ordered Mg0.5Zn0.5I2 in P2/m / HSE06@PBE / computed band gap: 2.87 eV
HfSn3Ge2Si2O16 in P1 / HSE06@PBE / computed band gap: 4.79 eV
HfZrO4 in P21 / HSE06@PBE / computed band gap: 5.98 eV
IrTe2 (iridium ditelluride) in C2/m / rSCAN / computed band gap: 0.00 eV; vs expt.: band gap = 0 eV (a metal, no gap)
ordered Ge0.5Si0.5O2 in P2_12_12, (010) surface plane, 4.7 Å thick / HSE06@PBE / computed band gap: 5.64 eV
MoSeTe in P-3m1 / HSE06@PBE / computed band gap: 0.78 eV
ordered K1.5Na0.5TeO4 in P-3m1 / HSE03 / computed band gap: 3.99 eV
ordered GaTe0.5Se0.5 in R3m, sheet, 4-layer / HSE06@PBE / computed band gap: 0.86 eV; vs expt.: GaTe0.5Se0.5 (alloy, monoclinic, C2/m): band gap = 1.8 eV (nanostructure, photoluminescence)
LiS (lithium disulfide) in P6_3/mmc / PBEsol / computed band gap: 0.98 eV
ordered In0.2Al0.8P0.5Sb0.2As0.3 in Cm / PBE / computed band gap: 0.51 eV
Cu3In2AlO6, (100) film, thickness ≈ 14 Å, indices referred to the ordered cell / PBE (remark: doubtful: the gap is so narrow that the bands may be crossed or inverted) / computed band gap: 0.09 eV
Li (lithium) in Fm-3m, (110) surface plane, 9.2 Å thick / r²SCAN / computed band gap: 0.00 eV; vs expt.: bulk Li (bcc, Im-3m): band gap = 0 eV (a metal, no gap)
Ni3Sb in Pmmn, (100) surface plane, 8.6 Å thick / vdW-DF2 / computed band gap: 0.00 eV
α-cadmium sulfate in Pmn2_1, (100) surface plane, 6.5 Å thick / PBE+D3 / computed band gap: 3.09 eV
Ga4Al2SbPAs4 in C2 / HSE06@PBE / computed band gap: 1.31 eV
Pt3SeS5, sheet / HSE06 / computed band gap: 2.49 eV